Calculated properties

1. rhombohedral lead bismuth selenide PbBi₂Se₄ [R3̄m]: r²SCAN+rVV10 bulk modulus 37 GPa
2. orthorhombic indium iridium sulfide InIrS₃ [Pna2₁]: r2SCAN bulk modulus 127 GPa
3. hexagonal chromium nickel arsenide CrNiAs [P6̄2m]: r²SCAN+rVV10 bulk modulus 145 GPa
4. triclinic CdCrO₃(SO₄) [P1̄]: r2SCAN bulk modulus 23 GPa
5. hexagonal Y-Co-Ir-Sn compound Y₃CoIr₂Sn₃ [P6̄2m]: r2SCAN bulk modulus 120 GPa
6. Cu2Sb-type MnAlGe [P4/nmm]: PBE bulk modulus 117 GPa
7. ZrSiTe [P4/nmm]: r2SCAN bulk modulus 40 GPa; vs experiment: bulk modulus = 40.9 GPa (single crystal, high-pressure single-crystal X-ray diffraction)
8. tetragonal sodium ruthenium phosphide NaRuP [P4/nmm]: r2SCAN bulk modulus 75 GPa
9. hexagonal lanthanum trichloride [P6₃/m]: r2SCAN bulk modulus 35 GPa; vs experiment: bulk modulus = 30.1 GPa
10. Lu2PbTe [R-3m], no spin: r2SCAN bulk modulus 57 GPa
11. tetragonal barium neodymium copper oxide BaNd₂CuO₅ [P4/mbm]: r2SCAN bulk modulus 134 GPa
12. monoclinic P₈Cl [C2/m]: r²SCAN+rVV10 bulk modulus 30 GPa
13. monoclinic silver zinc vanadium oxide AgZnVO₄ [Cc]: r2SCAN bulk modulus 48 GPa
14. hexagonal Ti₃V₃Ge₂B [P6̄2m]: r2SCAN bulk modulus 154 GPa
15. hexagonal Y-Ni-Al compound YNi₂Al₃ [P6/mmm]: r2SCAN bulk modulus 123 GPa
16. half-Heusler LuNiSb [F4̄3m]: r2SCAN bulk modulus 106 GPa